Task: estimate the hybrid DFT (HSE06) result for SnBa4F10 in #87.
Answer: E_form -3.68 eV/atom

Task: estimate the DFT-PBEsol result for Cd3MgO in Pm-3m.
Answer: volume 19.8 Å³/atom

Task: estimate the PBEsol+D3(BJ) result for ZnGa2S4 in Fd-3m.
Answer: electron band mass 0.41 m0

Task: estimate the hybrid DFT (HSE06) result for TlInAl2Po4 in P4/nbm.
Answer: volume 33.3 Å³/atom

Task: estimate the LC-ωPBE+SOC result for AuSr2P in #160.
Answer: softest optical mode frequency at q = 0 (negative if unstable) 49.90 cm⁻¹

Q: What does r2SCAN+D3(BJ) give for VHfSe2Te2 in #8?
A: The net spin moment is 0.22 μB per atom.

Q: What does DFT (r2SCAN) give for TaWIr3Co3 in Amm2 (at 10 GPa)?
A: The volume is 13.0 Å³/atom.

Q: What does TASK give for HgPb2O2Cl2 in #12 (+2.4% isotropic strain within the (010) plane)?
A: The optical transition energy (median) is 8.022 eV.

Q: What does hybrid DFT (HSE06) give for SnCl2F in #139 (at 6 GPa)?
A: The relative volume change is -11.66 %.

Q: What does DFT (r2SCAN) give for ScKSeTe in #160?
A: The E_form is -1.67 eV/atom.

Task: estimate the PET-MAD-S 1.6 (machine-learned potential) result for PtW8 in #139.
Answer: polycrystalline shear modulus in the Voigt-Reuss-Hill approximation 110.3 GPa, Young's modulus (Voigt–Reuss–Hill average) 289.1 GPa, C11 352.6 GPa, C12 228.4 GPa, C13 178.7 GPa and C33 419.9 GPa

Q: What does HSE06+D3 give for C8H16N2O8S2 in #2 (-1.5% strain along the [001] axis, no transverse cell relaxation) (remark: doubtful)?
A: The hole conductivity effective mass (directional harmonic mean) is 8.085 m0.

As measured, Zn2SiO4 (R-3) at ambient pressure has a volume of 12.42 Å³/atom (diffraction).
Q: What does hybrid DFT (HSE06) give for Zn2SiO4 in I-42d (at 5 GPa)?
A: The volume is 11.1 Å³/atom.

Task: estimate the hybrid DFT (HSE06) result for Ga2Al2NAs3 in P-4m2 (+0.75% biaxial strain in the (001) plane).
Answer: calculated minimum direct band gap 1.245 eV and optical transition energy (median) 5.252 eV

Q: What does PBEsol+DMFT give for Sn2Ru in #140?
A: The calculated electronic band gap is 0.00 eV.

Task: estimate the DFT (r2SCAN) result for AlIr2Ca2 in #71 (+1.5% strain along the [001] axis, no transverse cell relaxation).
Answer: average nearest-neighbor distance ⟨d_NN⟩ 2.717 Å, shortest Ir–neighbor distance in the first coordination shell 2.515 Å and first-shell Ir bond distance (max.) 2.603 Å

Task: estimate the EV93 result for BiY4Te3 in #13.
Answer: D(E) averaged from about 0.4 eV below to about 0.4 eV above E_F 0.529 states/eV per atom

Task: estimate the r2SCAN+D3(BJ) result for C24H15BiF6O8S8 in #2 (remark: without LO-TO splitting).
Answer: ω_max(Γ) 3216 cm⁻¹

Task: estimate the DFT (r2SCAN) result for CrB in #63 (+1.5% [001]/[010] shear strain).
Answer: average nearest-neighbor distance ⟨d_NN⟩ 1.952 Å, shortest B–neighbor distance in the first coordination shell 1.762 Å and first-shell B bond distance (max.) 1.778 Å

Q: What does DFT (r2SCAN) give for TaPb2ScO6 in #14?
A: The E_form is -2.60 eV/atom.

Task: estimate the DFT-PBEsol result for HfMoN2 in P-6m2 (at 4 GPa).
Answer: D(E) averaged from about 0.2 eV below to about 0.2 eV above E_F 0.369 states/eV per atom

Task: estimate the DFT-PBEsol result for WTiRb2N4 in #82 (at the lattice parameters of K2TiWN4).
Answer: C11 144.2 GPa, C12 54.22 GPa, C13 61.58 GPa, C33 91.66 GPa and C44 -50.16 GPa

Q: What does DFT (r2SCAN) give for Pb4Ge7C5 in #6 (at 5 GPa)?
A: The first-shell C bond distance (max.) is 2.009 Å and the relative volume change is -8.473 %.

Task: estimate the optB86b-vdW result for AlNb4Ti5 in #123 (at the lattice parameters of Ti5W4Al).
Answer: D(E) averaged from about 0.2 eV below to about 0.2 eV above E_F 1.552 states/eV per atom